- orthorhombic yttrium boride YB in Cmcm, orthorhombic, spin-orbit: if heavy: isotropic Eliashberg theory in r2SCAN Tc (isotropic Migdal–Eliashberg) 0.8 K
- layered perovskite lanthanum dititanate in P2_1, monoclinic: HSE06 calculated direct gap Eg^dir 4.50 eV [experiment: band gap = 3.8 eV (monoclinic perovskite)]
- ScAl13N14 in P3: r²SCAN (remark: without LO-TO splitting) highest Γ-point phonon frequency 816 cm-1
- monoclinic potassium selenide KSe3 in C2/m, monoclinic: r²SCAN calculated energy band gap 0.00 eV
- orthorhombic tungsten copper aluminum silicide W2CuAl4Si in Pmm2, orthorhombic: r²SCAN E_form -0.12 eV atom⁻¹
- orthorhombic scandium borate in Cmcm, orthorhombic, temperature: 300: Boltzmann equation in r2SCAN isotropic average of the lattice thermal conductivity at 300 K at the r2SCAN level 18.2 W m-1 K-1, minimum principal component of κph(300 K) from the BTE at the r²SCAN level 13.44 W m-1 K-1, ratio of κL in the most conductive direction to that in the least conductive at 300 K (Boltzmann transport, r²SCAN) 1.76, r2SCAN BTE mode-averaged phonon linewidth normalized by frequency at 300 K 1.35 %, proportion of κL due to wave-like phonon tunnelling at 300 K (Boltzmann equation, r2SCAN) 1.63 % [experiment: ScBO3 (R-3c): thermal conductivity = 23 W/(m K) (along c, 300 K, absolute steady-state longitudinal heat flow)]
- Mg2PdAgGeSb in P21/m: r2SCAN+rVV10 atomic volume 19.3 Å³ per atom
- orthorhombic CoOCl in Pmmn, orthorhombic: r2SCAN+U+rVV10 magnetization M 0.00 μB/atom
- orthorhombic divanadium carbide in Pnma, orthorhombic: r²SCAN atomic volume 10.8 Å³ per atom [experiment: V2C (Pbcn): volume = 10.99 Å³/atom (diffraction)]
- cubic In8AsO8 in Fm-3m, cubic: PBEsol magnetization M 0.00 μB/atom
- rhombohedral NbTiBaNaO6 in R3m, rhombohedral: r2SCAN+rVV10 atomic volume 12.6 Å³ per atom
- tetragonal W2NbGeSi5 in I4mm, tetragonal: r²SCAN mass density 8.85 g/cc, formation energy ΔEcp relative to the most competing phases 55 meV per atom, crystal binding energy relative to isolated atoms 5.81 eV atom⁻¹, electronic density of states at the Fermi level N(EF) 0.20 per eV per atom
- monoclinic ordered Mg0.25Zn0.75Sb in P2_1, monoclinic, temperature: 900, bands: hse06, carriers: holes, doping: 19: AMSET without the carriers' screening of phonons (r2SCAN's bands fitted to HSE06's, with spin-orbit coupling) S (AMSET, p = 10¹⁹ cm⁻³, T = 900 K) 336 μV K⁻¹, (S²σ)_max for hole doping (AMSET, T = 900 K) 29.0 μW/(cm K²), maximum p-type power factor along the best axis at 900 K from AMSET 34.5 μW/(cm K²), AMSET p-type PF_best/PF_worst at 900 K and the optimal doping for the best axis 1.5, maximum p-type thermoelectric figure of merit at 900 K (assumed κL) 1.26
- monoclinic ordered NiGe0.25Si0.75 in Pm, monoclinic, spin-orbit: if heavy: r²SCAN ρ(300 K) for 8 nm × 8 nm wire (r2SCAN, SOC-corrected where applicable) 17.4 μΩ-cm
- orthorhombic RbKPt intermetallic in Pnma, orthorhombic, (100) facet: r2SCAN+rVV10 surface energy γ 0.36 J m⁻²
- monoclinic ordered K0.5Na0.5Cu3S2 in Cm, monoclinic: DD-r2SCANH with spin-orbit coupling DD-r²SCANH Eg(min. direct) − Eg(fundamental) 0.09 eV